DFT results

compound, space group, system, functional, remark, result, expt.
β-CsBiS2, P2_1/c, -, HSE06 hybrid DFT, -, calculated direct gap E_g^dir 2.55 eV, "band gap = 1.43 eV (β, CsSbS2 type)"
LiPd7As2, I4/mmm, -, r2SCAN meta-GGA, -, mass per unit volume 9.47 g/cm^3; decomposition energy ΔE_d (compound minus competing phases) 55 meV/atom; atomization energy per atom 3.97 eV per atom; D(E_F) 0.36 per eV per atom, -
cuspidine-type Gd4Ga2O9, -, -, HSE06 hybrid DFT, the magnetic order is undecided, total magnetic moment per atom 0.0 μB/atom, -
ZrTiPd, Amm2, (011) facet, r2SCAN meta-GGA, -, surface energy σ 1.8 J/m2, -
BaZnO2, Cmcm, -, r²SCAN+rVV10, -, shear modulus G 50 GPa; modulus of elasticity 130 GPa, -
AgZn16Sn15As24N8, P1, -, r2SCAN meta-GGA, -, bulk modulus K 74 GPa, -
CuHgInTe3, Cm, -, HSE06 hybrid DFT, -, calculated energy gap 0.6 eV, -
Cu2CdGeTe2Se2, Fmm2, -, "the study of doping limits (r²SCAN+rVV10, against HSE06's band edges)", -, p-type pinning energy relative to the VBM -0.13 eV; n-type doping limit (E_CBM − E_F) 0.195 eV, -
La2O, P-3m1, -, r2SCAN meta-GGA, -, mass per unit volume 6.39 g/cm^3; atomization energy per atom 5.50 eV per atom; D(E_F) 0.461 per eV per atom, -
Mg2Pt3In, Cmmm, -, r2SCAN meta-GGA, -, volume per atom 16 Å³/atom, -
Bi5Fe2O12, C2/m, -, r2SCAN meta-GGA, -, volume per atom 14 Å³/atom, -
C6H4SBr2, P21/c, -, r²SCAN+rVV10, -, formation enthalpy 0.1 eV per atom, -
ZnMnF6, R-3, -, "HSE06 (on a learned potential's structures, which DFT didn't relax again where its forces were small, with any size correction from that potential's own relaxations, and in HSE06's lattice)", -, V_F hopping barrier E_mig for the easiest percolating pathway at the HSE06 level 0.932 eV, -
Sc5Sn3, P6_3/mcm, -, r2SCAN meta-GGA, -, mass per unit volume 5.15 g/cm^3; decomposition energy ΔE_d (compound minus competing phases) -82 meV/atom; atomization energy per atom 4.49 eV per atom; D(E_F) 0.62 per eV per atom, -
Y3Ni6Ga2, Im-3m, -, r2SCAN meta-GGA, -, degree of elongation of the equilibrium particle shape 1; flatness of the minimum-surface-energy crystal shape 1; area-weighted mean surface energy from the Wulff construction 1.502 J/m2; ΔE_f (5 nm particle) -0.336 eV per atom; equilibrium morphology sphericity 0.94, -
CsCl-type iron rhodium, -, -, r2SCAN meta-GGA, -, shear modulus G 86 GPa; modulus of elasticity 227 GPa, Young's modulus = 170 GPa (measured Young's modulus)
ordered Mg0.875Cd0.0625Zn0.0625O, P4/mmm, -, a fit to the RPA's screening (on r²SCAN's bands), -, inverse screening length 1.45 Å⁻¹, -
tetragonal strontium hafnate, -, Rb-on-Sr substitution, "r²SCAN, against HSE06's band edges", -, acceptor ionization energy 0.81 eV; energy separation between the deepest defect level and the nearest band edge 0.81 eV, -
MoPt3Si4, Pnma, dilute solid solution of magnesium, r2SCAN meta-GGA, -, magnesium heat of solution -0.83 eV; solution energy of Mg referenced to its chemical potential at saturation 0.35 eV; lattice volume change per dissolved magnesium atom 2.2 Å3, -
LiRhGa2, Fm-3m, -, r2SCAN meta-GGA, -, formation enthalpy -0.6 eV per atom, -
Ag2MgSiTe4, I-42m, -, r²SCAN+rVV10, -, mass per unit volume 5.25 g/cm^3; decomposition energy ΔE_d (compound minus competing phases) 30 meV/atom; atomization energy per atom 3.17 eV per atom, -
K4Na2Si6O15, C2/c, (10-1) facet, r2SCAN meta-GGA, -, surface energy σ 0.6 J/m2, -
Ti2NbSn, Cmcm, (130) facet, r2SCAN meta-GGA, -, surface energy σ 1.9 J/m2, -
Mg13Ag3, P-6m2, (0001) facet, RPBE, -, H adsorption energy (RPBE) -0.12 eV, -
HgSiN2, Pna2_1, -, "HSE06 with spin-orbit coupling where it matters, at 300 K", -, "m*_DOS,e (HSE06) 0.32 m_e", -
SmBiO2Br2, P4mm, -, r²SCAN+rVV10, 4f moments left out, total magnetic moment per atom 0.0 μB/atom, -
Ti5Ir3, P4/mmm, -, r2SCAN meta-GGA, -, mass per unit volume 11.18 g/cm^3; decomposition energy ΔE_d (compound minus competing phases) 18 meV/atom; atomization energy per atom 6.41 eV per atom; D(E_F) 0.56 per eV per atom, -
MgSc2O4, Fd-3m, -, HSE06 hybrid DFT, -, calculated energy gap 5.7 eV, -
Ba5LaIr4O18, P1, -, r2SCAN meta-GGA, -, volume per atom 14 Å³/atom, -
PdSb7Te16F48, P1, -, r²SCAN+rVV10, -, shear modulus G 9 GPa; modulus of elasticity 23 GPa, -
Ge(TeO3)2, P2_1/c, -, HSE06 hybrid DFT, -, formation enthalpy -1.2 eV per atom, -
MgGaF5, P-1, -, r2SCAN meta-GGA, -, shear modulus G 42 GPa; modulus of elasticity 108 GPa, -